Simulation summary

Formula, Symmetry, Case, Method, Remark, Result, experiment
CsCoC4O4, I-4, -1% biaxial strain in the (001) plane, r²SCAN, -, volume 18.2 Å³ per atom, -
Hf4Y3LaO14, "R-3m, #166", -, vdW-DF2, doubtful, hole mass (harmonic mean over directions) 0.866 m_e, -
Cu2Co5Cr, "I4/mmm, #139", -, MACE-MPA-0 (machine-learned potential), -, bulk modulus 182 GPa, -
V3GeN, "Cmcm, #63", "(001) biaxial strain, ε∥ = +3.6%, ε⊥ = 0", GGA-PBEsol, -, "density of states within about 0.2 eV of the Fermi level 0.825 states/eV per atom; energy relative to the unstrained cell 36.58 meV/atom; mean in-plane stress, positive in tension 13.12 GPa", -
TaO2, "I4_1/a, #88", -, mBEEF, -, computed band gap 0.56 eV, "TaO2 (P42/mnm): band gap = 0.3 eV (film, spectroscopic ellipsometry)"
NSe2, "Im-3, #204", -, CAM-B3LYP, -, computed band gap 3.17 eV, -
AlW4Mo5, "P4/mmm, #123", at the lattice parameters of Ta5W4Al, DFT-LDA, -, density of states within about 0.2 eV of the Fermi level 0.807 states/eV per atom, -
Sn6Ru5Co, "C2/m, #12", -2.4% isotropic strain within the (001) plane, r²SCAN, -, density of states within about 0.4 eV of the Fermi level 0.647 states/eV per atom; spin polarisation near the Fermi level -33.49 %; largest spin moment on one atom 1.837 μB, -
TlScS2O8, "P-3m1, #164", -, MACE-MPA-0 (machine-learned potential), without LO-TO splitting, highest zone-center phonon frequency 1211 cm⁻¹, -
K6O2ClBr, "Cmmm, #65", -, LAK, -, computed smallest direct gap 1.228 eV, -
CdAuLaCa, "F-43m, #216", -, HSE, doubtful: it includes the strain energy of another functional's geometry, formation energy -0.55 eV per atom, -
NiMn2Cr, "Fm-3m, #225", -, RPA@PBEsol, doubtful: it includes the strain energy of another functional's geometry, formation energy -0.03 eV per atom, -
CuAu2Sc3, "P-3m1, #164", -, r²SCAN, -, density of states within about 0.4 eV of the Fermi level 0.694 states/eV per atom; shear modulus (Hill average) 41.02 GPa; Young's modulus (Hill average) 109.3 GPa; elastic constant C11 172.8 GPa; elastic constant C12 83.31 GPa; elastic constant C13 74.46 GPa, -
CdAg2Cl4, "C2/m, #12", -, MACE-MPA-0 (machine-learned potential), -, lowest optical phonon at the zone centre (negative if imaginary) 31.97 cm⁻¹, -
Bi2ScS4Cl, C2/m, at 1.5 GPa, mBEEF, -, hole mass (harmonic mean over directions) 0.683 m_e, -
Cu2NiSn, P4/mmm, -3% uniaxial strain along [110], r2SCAN+rVV10, doubtful, energy relative to the unstrained cell 7.823 meV/atom, -
Rh4Zr4SbAs3, "P-43m, #215", uniaxially strained by -2.25% along [001], GLLB-SC, doubtful, mean electron effective mass 0.32 electron masses, -
Pt4Zr2HfGe2Si2, "Immm, #71", -, DFT-LDA, -, computed band gap 0.00 eV, -
ZrPo, P63/mmc, +1.5% uniaxial strain along [1-100], DFT-LDA, doubtful, mean Fermi velocity 3.121 10⁵ m/s, -
C6H10N2O4, "Ibam, #72", external pressure of 2 GPa, HSE06+D3, -, computed smallest direct gap 2.443 eV, -
CoLaO3, "R-3c, #167", +1% isotropic strain within the (0001) plane, r²SCAN, -, lattice constant a 5.483 Å; lattice constant c 12.86 Å; density 7.316 g/cm³; mean distance to the nearest neighbour 2.034 Å; shortest distance from Co to its first shell of neighbours 1.939 Å; longest distance from Co to its first shell of neighbours 1.939 Å, "unstrained CoLaO3 (perovskite, R-3c): density = 7.3 g/cm³ (from unit-cell volume); unstrained CoLaO3 (rhombohedral perovskite, R-3c): a = 5.433, c = 13.074 Å"
AlRhMg2, "P6_3/mmc, #194", -, PET-OMat-S (machine-learned potential), -, formation energy -0.49 eV per atom, -
TeOBr4, "I4/m, #87", -, rev-vdW-DF2, -, formation energy -0.46 eV per atom, -
HfTi2Pt, Ama2, -, HSE, -, volume 17.1 Å³ per atom, -